{"compound": "Ag3AsSe4", "space_group": "I-42m", "method": "vdW-DF-C09", "remark": "without LO-TO splitting", "highest phonon wavenumber at q = 0 (without LO–TO splitting) [cm^-1]": 239}
{"compound": "MgZnO2", "space_group": "P3m1", "system": "ε_biax = +1.5% in the (0001) plane, all other strains zero", "method": "LDA", "remark": "without LO-TO splitting", "highest phonon wavenumber at q = 0 (without LO–TO splitting) [cm^-1]": 529}
{"compound": "ZrSSe", "space_group": "P-3m1", "method": "rev-vdW-DF2", "remark": "without LO-TO splitting", "highest phonon wavenumber at q = 0 (without LO–TO splitting) [cm^-1]": 320}
{"compound": "TiPtSi", "space_group": "F-43m", "method": "MACE-MPA-0 (machine-learned potential)", "remark": "without LO-TO splitting", "highest phonon wavenumber at q = 0 (without LO–TO splitting) [cm^-1]": 280}
{"compound": "Mg3Cu5O8", "space_group": "Pm", "method": "SevenNet-0 (machine-learned potential)", "remark": "without LO-TO splitting", "highest phonon wavenumber at q = 0 (without LO–TO splitting) [cm^-1]": 522}
{"compound": "MgTiO3", "space_group": "P4mm", "experimental value": "MgTiO3 (R-3): highest zone-centre phonon 714 cm⁻¹ (powder, 293 K, Raman spectroscopy)", "method": "GGA-PBE", "remark": "without LO-TO splitting", "highest phonon wavenumber at q = 0 (without LO–TO splitting) [cm^-1]": 820}
{"compound": "Tl4PtNiH4", "space_group": "P4/mmm", "method": "MACE-MPA-0 (machine-learned potential)", "remark": "without LO-TO splitting", "highest phonon wavenumber at q = 0 (without LO–TO splitting) [cm^-1]": 1894}
{"compound": "CoNiF4", "space_group": "Cmmm", "method": "GGA-PBE", "remark": "doubtful: the run may have ended in a false, metastable or unconverged electronic or spin state; without LO-TO splitting", "highest phonon wavenumber at q = 0 (without LO–TO splitting) [cm^-1]": 451}
{"compound": "CrOI", "system": "sheet", "method": "GGA-PBEsol", "remark": "not the ground state; without LO-TO splitting", "highest phonon wavenumber at q = 0 (without LO–TO splitting) [cm^-1]": 569}
{"compound": "TaNiAl2", "space_group": "Fm-3m", "method": "MACE-MPA-0 (machine-learned potential)", "remark": "without LO-TO splitting", "highest phonon wavenumber at q = 0 (without LO–TO splitting) [cm^-1]": 296}
{"compound": "InAlPAs", "space_group": "P3m1", "system": "uniaxial [11-20] strain of +4.5%, laterally clamped", "method": "PET-MAD-S 1.6 (machine-learned potential)", "remark": "without LO-TO splitting", "highest phonon wavenumber at q = 0 (without LO–TO splitting) [cm^-1]": 361}
{"compound": "CdZnSeTe", "space_group": "P3m1", "system": "+1.6% uniaxial strain along [11-20], other dimensions held", "method": "SevenNet-0 (machine-learned potential)", "remark": "without LO-TO splitting", "highest phonon wavenumber at q = 0 (without LO–TO splitting) [cm^-1]": 175}
{"compound": "CuGaAsCl", "space_group": "R3m", "method": "LDA", "remark": "without LO-TO splitting", "highest phonon wavenumber at q = 0 (without LO–TO splitting) [cm^-1]": 318}
{"compound": "hexagonal CdTe", "system": "ε_biax = +3% in the (0001) plane, all other strains zero", "experimental value": "unstrained CdTe (F-43m): highest zone-centre phonon 141 cm⁻¹ (Raman scattering)", "method": "Stillinger-Weber (force field)", "remark": "without LO-TO splitting", "highest phonon wavenumber at q = 0 (without LO–TO splitting) [cm^-1]": 162}
{"compound": "HfN", "space_group": "P63/mmc", "method": "PET-OMat-S (machine-learned potential)", "remark": "without LO-TO splitting", "highest phonon wavenumber at q = 0 (without LO–TO splitting) [cm^-1]": 632}
{"compound": "LiInO2", "space_group": "R-3m", "system": "-1.5% uniaxial deformation along [0001]", "method": "PBE+D3(BJ)", "remark": "without LO-TO splitting", "highest phonon wavenumber at q = 0 (without LO–TO splitting) [cm^-1]": 484}